Simulation summary

## PbSi₆CGe₆ (Cm), (001) plane strained biaxially by +0.5%
r²SCAN results
volume per atom: 20.5 Å³/atom

## LaLuO₃ (P3m1)
PBEsol results
volume per atom: 14.3 Å³/atom

## ScInN₂ (P3m1), ε_[0001] = -1.2%, uniaxial
r²SCAN results
volume per atom: 14.8 Å³/atom

## Mn₄Co₃Pd (P4/mmm)
LDA results
remark: doubtful: it relaxed to a cell whose proportions differ from the given one's by over 8%
volume per atom: 11.3 Å³/atom

## NbCo₃NiAg (Cm), ordered Cm structure with 33% unlike-atom pairs
r²SCAN results
remark: doubtful
volume per atom: 12.7 Å³/atom

## C18H10Cl2N2O4 (P21/c), at 3 GPa
r²SCAN+D3(BJ) results
volume per atom: 8.8 Å³/atom
measured: C18H10Cl2N2O4 (P21/c) at ambient pressure: volume 10.73 Å³/atom (300 K, diffraction)

## SrMgLiSi₂ (P4₂/mmc)
TM results
volume per atom: 21.0 Å³/atom

## Ca₂PbCl₆ (P3̄1m), (0001) plane strained biaxially by +1.5%
r²SCAN+D3(BJ) results
volume per atom: 29.1 Å³/atom

## In4AlP4Sb (R3m), -0.5% uniaxial strain along [0001]
GFN1-xTB (tight binding) results
volume per atom: 26.3 Å³/atom

## Co₂AlSn₂ (P3̄m1)
r²SCAN results
volume per atom: 15.8 Å³/atom

## CdGa₄Bi₄Se (R3m), under an applied pressure of 2 GPa
PET-OMat-S (machine-learned potential) results
volume per atom: 31.5 Å³/atom

## RbKNaSb (P6̄m2)
r²SCAN results
volume per atom: 39.7 Å³/atom

## ScTa₂Ga₄ (I4/mmm)
PBEsol results
volume per atom: 16.8 Å³/atom

## Nb₂WVS₈ (Pmm2)
r²SCAN+D3(BJ) results
volume per atom: 18.7 Å³/atom

## infinite-layer YNiO₂ (P4/mmm)
HSE06 results
remark: doubtful
volume per atom: 11.6 Å³/atom

## Pb₅HgS₆ (C2/m), (001) plane strained biaxially by -1.6%
r²SCAN results
volume per atom: 25.4 Å³/atom